## RbLaS₂ (R3̄m), +1.6% strain along [0001], no Poisson relaxation
HSE06@PBE results
calculated bandgap: 3.56 eV
measured: RbLaS2 (R-3m): band gap 3.84 eV (doped, band edge in photoluminescence excitation)

## TiNiSi2 (P4/mmm), +1.5% biaxial strain in the (001) plane
DFT (LDA) results
remark: without LO-TO splitting
top zone-centre optical mode: 420 cm-1

## MgZn₃O₄ (P3m1)
HSE06@PBE results
calculated bandgap: 2.98 eV
measured: Mg0.25Zn0.75O (alloy, wurtzite, P63mc): band gap 3.8 eV (film, 300 K, optical absorption)

## VZrC₂ (R3̄m)
DFT (LDA) results
D(E) averaged from about 0.2 eV below to about 0.2 eV above EF: 0.457 states/eV per atom
average Fermi velocity: 3.912 10⁵ m/s

## PrN (Fm3̄m)
SevenNet-0 (machine-learned potential) results
remark: without LO-TO splitting
top zone-centre optical mode: 165 cm-1

## HfSi3O8 (C2), on the lattice of GeSi3O8
optB88-vdW results
remark: doubtful
directional harmonic mean hole mass ⟨1/mh*⟩⁻¹: 2.646 m0

## Cd₂SiO₄ (I4/mmm), lattice fixed to that of Mg₂SiO₄
DFT-PBE results
mean distance to the closest neighbouring atom: 1.821 Å
average distance from the Cd site to the atoms in its nearest-neighbour shell: 2.050 Å

## W₃MoS₇Te, 2D sheet
revTPSS results
remark: doubtful
ionisation energy: 5.31 eV

## HfRe₂ (P6₃/mmc), biaxially strained by -0.75% in the (0001) plane
SevenNet-l3i5 (machine-learned potential) results
E_strain: 0.998 meV atom⁻¹
⟨σ∥⟩ (tension positive): -1.294 GPa

## InAlO₃ (P6₃/mmc), biaxially strained by -1.5% in the (0001) plane
PET-OMAD-S (machine-learned potential) results
E_strain: 5.506 meV atom⁻¹
⟨σ∥⟩ (tension positive): -5.471 GPa

## CdGeAs₂ (Pmn2₁)
SevenNet-l3i5 (machine-learned potential) results
cell volume per atom: 26.7 Å3/atom

## Sr2TiSnO6 (I4/m), +1% biaxial strain in the (001) plane, other dimensions held
rigid-ion Morse (force field) results
remark: doubtful
E_strain: 2.876 meV atom⁻¹
⟨σ∥⟩ (tension positive): 3.516 GPa

## CrP (P6₃/mmc)
DFT-PBE results
D(E) averaged from about 0.2 eV below to about 0.2 eV above EF: 0.626 states/eV per atom
average Fermi velocity: 3.479 10⁵ m/s

## LuNi₂Ga₂C (I4/mmm)
DFT-PBE results
remark: doubtful
theoretical density: 8.207 g/cm^3
mean distance to the closest neighbouring atom: 2.198 Å
c-axis lattice parameter: 14.27 Å
average distance from the Ga site to the atoms in its nearest-neighbour shell: 1.966 Å

## Si₃Ge₅ (P4̄3m)
DFT-PBEsol results
isotropic Poisson ratio (VRH): 0.219
Vickers hardness (empirical model): 8.196 GPa
longitudinal sound speed in the polycrystalline material: 5.952 km/s
polycrystalline shear wave velocity: 3.570 km/s
Debye temperature derived from elastic moduli: 420.9 K

## CdZnAl₄O₈ (F4̄3m)
DFT-PBEsol results
remark: without LO-TO splitting
top zone-centre optical mode: 815 cm-1